Calculated properties

crystal	space group	system	theory	remark	result	measured
Ta2SiAs3	P-4m2	-	r2SCAN	-	calculated E_gap 0.00 eV	-
VCu3O4	I-42m	-	HSE06	-	calculated smallest direct gap 2.00 eV	optical gap 1.17 eV (roughly, at an unstated temperature, by diffuse reflectance, on a powder)
TiS2	R-3m	interstitial Fe atom (Fe_i)	r²SCAN+rVV10, against HSE06's band edges	-	depth of the defect's deepest level from the nearer band edge 0.22 eV	-
chalcopyrite LiGaTe2	I-42d	-	an optimally tuned hybrid (PBE-based, with a spin-orbit correction)	-	offset of the lowest direct gap above the band gap, calculated with the optimally tuned hybrid 0.15 eV	-
Bi8Se9	R-3m	-	r²SCAN+rVV10	-	magnetic moment per atom 0.00 Bohr magnetons per atom	-
NiIrSi	F-43m	(111) surface	the study of adsorption in HSE06 (starting from r²SCAN's structures)	-	E_ads(H) from HSE06 -0.56 eV; HSE06 adsorption energy of CO -1.775 eV; HSE06 adsorption energy of H relative to that of CO 1.22 eV	-
AlZn2Y3	P-3m1	-	r²SCAN+rVV10	-	ΔEf -0.41 eV per atom	-
UMgPb2O6	P21/c	-	r2SCAN	-	ρ 9.09 g/cc; E_coh 5.40 eV per atom	-
RhNdGe2	Cmcm	-	r2SCAN	4f moments left out	magnetic moment per atom 0.00 Bohr magnetons per atom	-
Zn3Sr2O5	Amm2	-	r2SCAN	-	G 24 GPa; Young's modulus of elasticity 67 GPa	-
(001) Zr5N2 surface	C2/c	-	PBEsol	-	surface energy γ 2.27 J/m2	-
CoLaSi	P4/nmm	-	r²SCAN+rVV10	-	ΔEf -0.65 eV per atom	-
CuY4Te3	Cmmm	-	r²SCAN+rVV10	-	G 30 GPa; Young's modulus of elasticity 78 GPa	-
FeAsS	P21/c	(001) surface	HSE06, as a correction to r²SCAN+rVV10	about 0.4 eV more on a face of like energy	HSE06 ionization potential 5.52 eV; E_vac − EC (HSE06) 4.21 eV	-
NbTe5	Cmcm	-	vdW-DF-cx	-	ρ 6.75 g/cc; E_compound − E_competing phases 65 meV per atom; Fermi-level density of states 0.55 per eV per atom	-
orthorhombic MgSiN2	Pna21	-	a search for surface states (r²SCAN)	-	calculated extent of unoccupied surface states into the band gap 1.30 eV; calculated extent of occupied surface states into the band gap 0.76 eV; calculated portion of the bandgap spanned by surface states 2.06 eV	-
Hf2ReB2	P4/mbm	(211) surface	r2SCAN	-	surface energy γ 3.22 J/m2	-
(103) AlOsSc2 surface	P4/mmm	-	r²SCAN+rVV10	-	WF 3.61 eV	-
Pt3CaGe	P4mm	-	r2SCAN	-	ΔEf -0.84 eV per atom	-
AlZn2CuS4	I-42m	anion: S	r2SCAN	-	ΔE_hydrolysis (to H2S) -1.04 eV per H₂O	-
BiAl3Ga12P16	I-43m	-	r²SCANh	-	atomic volume 20.9 Å³/atom	-
Ag3V4O12	P1	-	r²SCAN+U	-	magnetic moment per atom 0.00 Bohr magnetons per atom	-
SnTi3O	Cmcm	-	r2SCAN	-	calculated E_gap 0.00 eV	-
(310) gamma-Cd8Ag5 surface	-	-	r2SCAN	-	surface energy γ 0.89 J/m2	-